Simulation summary

PET-OMat-S (machine-learned potential) gives BaGe [Cmcm, no. 63] (+2% strain applied along the [001] axis) a cell volume per atom of 34.6 Å3/atom. In the lab, unstrained BaGe (Cmcm) shows a volume of 32.45 Å³/atom (diffraction).

DFT-PBE gives L12 Pt₃Sn [Pm3̄m, no. 221] a cell volume per atom of 16.7 Å3/atom. In experiments on Pt3Sn (Pm-3m), the volume is 16.00 Å³/atom (diffraction).

PET-OMAD-S (machine-learned potential) gives Sn₄SSeTe₂ [P2/m, no. 10] (+3% equibiaxial strain in (001)) a cell volume per atom of 28.4 Å3/atom.

SevenNet-l3i5 (machine-learned potential) predicts that Ga₄N₃Bi [P4̄m2, no. 115] has a cell volume per atom of 15.8 Å3/atom.

DFT-PBE predicts that SrZrPd₄Ga₄ [P4mm, no. 99] has a cell volume per atom of 18.9 Å3/atom.

DFT (LDA) predicts that Sn₂ZrS₆ [P3̄m1, no. 164] has a cell volume per atom of 21.5 Å3/atom.

DFT-PBEsol predicts that Hf₄VC₅ [I4/mmm, no. 139] has a cell volume per atom of 11.6 Å3/atom.

DFT-PBE gives BaTaO₃ [Pm3̄m, no. 221] (+3% equibiaxial strain in (111)) a cell volume per atom of 14.4 Å3/atom.

DFT-PBEsol gives rock-salt TiN [Fm-3m] a cell volume per atom of 9.3 Å3/atom. Experimentally, it has a volume of 9.49 Å³/atom (diffraction).

DFT-PBEsol gives CaMgGe [F4̄3m, no. 216] (-1% equibiaxial strain in (111)) a cell volume per atom of 24.9 Å3/atom.

rev-vdW-DF2 gives defect chalcopyrite CdAl₂S₄ [I4̄, no. 82] (+1% equibiaxial strain in (110)) a cell volume per atom of 22.8 Å3/atom. Measurements on unstrained CdAl2S4 (I-4) find a volume of 22.82 Å³/atom (diffraction).

PET-OMAD-S+D3(BJ) (machine-learned potential) predicts that Mg₃CdZn₄O₈ [Pm, no. 6] (at p = 12 GPa) has a cell volume per atom of 11.2 Å3/atom.

DFT-PBEsol predicts that Y₂Sc₂InN₅ [I4mm, no. 107] (+1% equibiaxial strain in (001)) has a cell volume per atom of 13.0 Å3/atom.

DFT-PBE predicts that Sn₂CGe [R3m, no. 160] has a cell volume per atom of 22.9 Å3/atom.

DFT-PBEsol gives NiW2 [Fm-3m] a cell volume per atom of 15.5 Å3/atom.

DFT-PBE gives PdNiGeSi [Pm, no. 6] (+4.5% equibiaxial strain in (001)) a cell volume per atom of 15.0 Å3/atom.